Simulation summary

Formula & Symmetry & Case & Method & Remark & Result & measured \\
\hline
GeSe & - & sheet & r²SCAN+rVV10 & doubtful & ionization potential 6.0 eV & - \\
Sc-Ni-Zn-Ga compound Sc₄Ni₂ZnGa & R3̄m & (101̄0)-oriented surface, 5.3 Å film & DFT-r2SCAN & - & surface energy 1.5 J/m² & - \\
TiHf2NbO8 & Cmmm & neutral O vacancy (next to 2 Hf and 1 Nb), 24-atom cell & DFT-PBEsol & - & density of states within about 0.4 eV of the Fermi level 0.425 states/eV per atom; spin polarisation near the Fermi level 41.73 %; net spin moment of the cell 1.96 μB; largest spin moment on one atom 0.345 μB & - \\
Hf-Ti-Mn-Ir compound HfTi₃Mn₃Ir & Pmmm & - & DFT-PBEsol & - & bulk modulus 201 GPa & - \\
Sc-Ir-Cu-In compound Sc₄IrCu₂In & C2/m & - & DFT-r2SCAN & - & lattice constant a 8.117 Å; lattice constant b 4.687 Å; lattice constant c 8.141 Å; density 6.982 g/cm³; mean distance to the nearest neighbour 2.766 Å; mean distance from Cu to its 14 nearest neighbours 3.072 Å & - \\
ZrTiAs₂ (zirconium titanium arsenide) & P3̄m1 & (112̄0)-oriented surface, 7.4 Å film & SG4 & - & theoretical band gap 0.0 eV & - \\
Li3CuCl4 & R3m & neutral Li vacancy (site 3 of 3), 32-atom cell & DD-RSH-CAM & doubtful: a hybrid seldom loses a moment, so this one has probably kept a false state from its start & theoretical widest gap near the Fermi level 5.706 eV; theoretical gap between filled and empty levels 0.000 eV; net spin moment of the cell 0.000 μB; largest spin moment on one atom 0.156 μB & - \\
Ba2Pd3AgSb4 & P-4m2 & neutral Ag interstitial, 30-atom cell, from the pure elements & SevenNet-0 (machine-learned potential) & - & defect formation energy 1.1 eV & - \\
Ti-Ru-Al compound TiRu₃Al₂ & P4/mmm & - & r²SCAN+D3(BJ) & doubtful: it includes the strain energy of another functional's geometry & energy of formation -0.8 eV per atom & - \\
Ga₈Se₅S₃ & P3m1 & neutral Se-site vacancy (site 4 of 5), 48-atom cell, from the pure elements & HSE06+D3(BJ) & doubtful: it includes the strain energy of another functional's geometry & defect formation energy 3.2 eV & - \\
fergusonite yttrium niobate & C2/c & - & DFT-r2SCAN & - & lattice constant a 7.071 Å; lattice constant b 10.98 Å; lattice constant c 5.089 Å & a = 7.645, b = 10.999, c = 5.317 Å (structure refinement by Weitzel & Schröcke, on the paper's own axes) \\
VHfTaC₃ (vanadium hafnium tantalum carbide) & I4mm & - & SevenNet-l3i5 (machine-learned potential) & - & lowest optical phonon at the zone centre (negative if imaginary) 104.8 cm⁻¹ & - \\
RbGaPH & P3m1 & - & DFT-r2SCAN & - & mean electron mass 0.16 electron masses & - \\
ScPtPdIn & F-43m & - & DFT-PBEsol & - & density of states within about 0.4 eV of the Fermi level 0.485 states/eV per atom & - \\
delta-YH2 & Fm-3m & - & DFT-HSE06 & - & theoretical band gap 0.0 eV & - \\
GeAsSe & - & sheet & DFT-r2SCAN & - & ionization potential 4.9 eV & - \\
Hf-Mn-Ir compound Hf₂MnIr & Fm3̄m & Cu incorporated on the Ir sublattice, 1 in 8 & DFT-PBEsol & - & substitution energy 1.9 eV & - \\
Nb-Ir compound Nb₈Ir & Fmmm & (001)-oriented surface, 13.7 Å film & DFT-PBEsol & - & work function 4.6 eV & - \\
MgMnF₄ (magnesium manganese fluoride) & C2/c & (110)-oriented surface, 9.2 Å film & HISS & - & theoretical band gap 6.2 eV & - \\
ScTl₂BiS₄ (scandium thallium bismuth sulfide) & P2/m & Pb incorporated on the Bi sublattice, 1 in 4 & mBEEF & doubtful: it includes the strain energy of another functional's geometry & substitution energy 0.5 eV & - \\
Sb2SnTe5 & P1 & - & HSE06+D3 & - & density 5.219 g/cm³; mean distance to the nearest neighbour 2.776 Å; lattice constant a 7.012 Å; lattice constant b 7.302 Å; lattice constant c 7.488 Å; mean distance from Te to its 2 nearest neighbours 2.795 Å & - \\
SrCaMoAgO6 & Cm & - & DFT-r2SCAN & doubtful: the cell and its end members may not have kept one structure & energy of mixing from Ca2MoAgO6 and Sr2MoAgO6 in the C2/m structure 5.223 meV/atom & - \\
Sc-Pd-Ni compound Sc₃PdNi₂ & P4/mmm & Fe incorporated on the Ni sublattice, 1 in 8 & DFT-PBEsol & - & substitution energy 0.7 eV & - \\
CeCo12B6 & R-3m & neutral B-on-Co antisite (3-fold site), 38-atom cell, from the pure elements & DFT-r2SCAN & doubtful: it includes the strain energy of another functional's geometry & defect formation energy 1.1 eV & - \\